Simulation summary

| Crystal | Space group | Theory | Remark | Result | observed |
|---|---|---|---|---|---|
| ZrTiI4 | Pmn21 | r²SCAN+rVV10 | - | largest atomic moment 1.26 μB; magnetisation 0.00 T; lead of parallel spins over the best other order -129 meV per magnetic atom | - |
| FeNiP | P2₁/m, #11 | DFT-r2SCAN | - | largest atomic moment 2.53 μB; magnetisation 0.00 T; size of the spin polarisation at Fermi level 0.0 %; lead of parallel spins over the best other order -122 meV per magnetic atom | - |
| Cr₇Se₉Br₃ | P1, #1 | DFT-r2SCAN | - | largest atomic moment 3.08 μB; magnetisation 0.58 T; lead of parallel spins over the best other order 10.5 meV per magnetic atom | - |
| MnRuBr₆ | P312, #149 | r²SCAN+U+rVV10 | the magnetic order is undecided | largest atomic moment 4.45 μB; magnetisation 0.16 T; size of the spin polarisation at Fermi level 100 %; lead of parallel spins over the best other order -45 meV per magnetic atom | - |
| cobalt trifluoride (CoF₃) | P4₂/mnm, #136 | r²SCANh | - | largest atomic moment 3.11 μB; magnetisation 0.00 T; lead of parallel spins over the best other order -77 meV per magnetic atom | CoF3 (rhombohedral VF3 type, R-3c): ordered moment 4.4 μB (for Co, neutron diffraction) |
| Mn2VF6 | P312 | r²SCAN+U | - | largest atomic moment 4.30 μB; magnetisation 0.31 T; lead of parallel spins over the best other order -28 meV per magnetic atom | - |
| YNiMn₂O₆ | Pc, #7 | DFT-r2SCAN | - | largest atomic moment 3.19 μB; lead of parallel spins over the best other order -49 meV per magnetic atom | - |
| Sc₄Hf₆Co₂Ni₇ | P1̄, #2 | DFT-r2SCAN | - | largest atomic moment 1.26 μB; magnetisation 0.06 T; size of the spin polarisation at Fermi level 12 %; lead of parallel spins over the best other order 11 meV per magnetic atom | - |
| EuIrSb | Pnma | DFT-r2SCAN | - | largest atomic moment 6.69 μB; magnetisation 0.00 T; size of the spin polarisation at Fermi level 0.0 %; lead of parallel spins over the best other order -2 meV per magnetic atom | - |
| ordered Na₁.₅Li₀.₅MnO₃ | C2/m, #12 | r²SCAN+U | the magnetic order is undecided | largest atomic moment 2.68 μB; magnetisation 0.60 T; lead of parallel spins over the best other order 0.0 meV per magnetic atom | - |
| CaCoF₆ | Fm3̄m, #225 | r²SCAN+U | - | largest atomic moment 0.88 μB; magnetisation 0.09 T; lead of parallel spins over the best other order 0.0 meV per magnetic atom | - |
| triiron boride (Fe₃B) | Cmcm, #63 | DFT-r2SCAN | - | largest atomic moment 2.73 μB; magnetisation 2.13 T; size of the spin polarisation at Fermi level 15 %; lead of parallel spins over the best other order 131 meV per magnetic atom | Fe3B (phase not stated): saturation magnetisation 1.558 T (293 K) |
| Co₂ZrGe | Fm3̄m, #225 | DFT-r2SCAN | - | largest atomic moment 1.21 μB; magnetisation 0.42 T; size of the spin polarisation at Fermi level 100 %; lead of parallel spins over the best other order 139.7 meV per magnetic atom | - |
| Lu₂CoIn | Fm3̄m, #225 | DFT-r2SCAN | - | largest atomic moment 1.79 μB; magnetisation 0.00 T; size of the spin polarisation at Fermi level 0.0 %; lead of parallel spins over the best other order -6 meV per magnetic atom | - |
| TlTiCl₃ | C2/m, #12 | r²SCAN+U+rVV10 | - | largest atomic moment 1.48 μB; magnetisation 0.00 T; lead of parallel spins over the best other order -90 meV per magnetic atom | - |
| CuFeF₆ | P2₁/c, #14 | DFT-r2SCAN | - | largest atomic moment 3.81 μB; magnetisation 0.35 T; lead of parallel spins over the best other order 92 meV per magnetic atom | - |
| TlFeO₂ | Ima2, #46 | DFT-r2SCAN | - | largest atomic moment 3.51 μB; magnetisation 0.00 T; lead of parallel spins over the best other order -435 meV per magnetic atom | - |
| CuGaO3 | R-3 | DFT-r2SCAN | - | largest atomic moment 1.01 μB; magnetisation 0.00 T; lead of parallel spins over the best other order -8.6 meV per magnetic atom | - |
| La2MnGaO6 | P21/c | DFT-PBE | - | largest atomic moment 3.13 μB; magnetisation 0.00 T; lead of parallel spins over the best other order -1.5 meV per magnetic atom | - |
| BaGd₂Th₂O₈ | R3̄m, #166 | DFT-r2SCAN | - | largest atomic moment 6.85 μB; magnetisation 0.00 T; lead of parallel spins over the best other order -2 meV per magnetic atom | - |
| K₂Fe₂O₅ | C2/m, #12 | DFT-r2SCAN | - | largest atomic moment 2.69 μB; magnetisation 0.00 T; lead of parallel spins over the best other order -177 meV per magnetic atom | - |
| manganese metagermanate ilmenite | - | DFT-r2SCAN | - | largest atomic moment 4.10 μB; magnetisation 0.00 T; lead of parallel spins over the best other order -59 meV per magnetic atom | ordered moment 4.6 μB (for Mn, at 4.2 K, by neutron diffraction, on a powder) |
| high-temperature trivanadium pentoxide | - | DFT-r2SCAN | - | largest atomic moment 1.43 μB; magnetisation 0.72 T; size of the spin polarisation at Fermi level 100 %; lead of parallel spins over the best other order 48 meV per magnetic atom | V3O5 (P2/c): ordered moment 0.67 μB (for V, 1.5 K, neutron powder diffraction) |
| Gd₃C₂Cl₃ | P2₁/m, #11 | DFT-PBE | - | largest atomic moment 6.78 μB; magnetisation 0.00 T; size of the spin polarisation at Fermi level 0.0 %; lead of parallel spins over the best other order -4 meV per magnetic atom | - |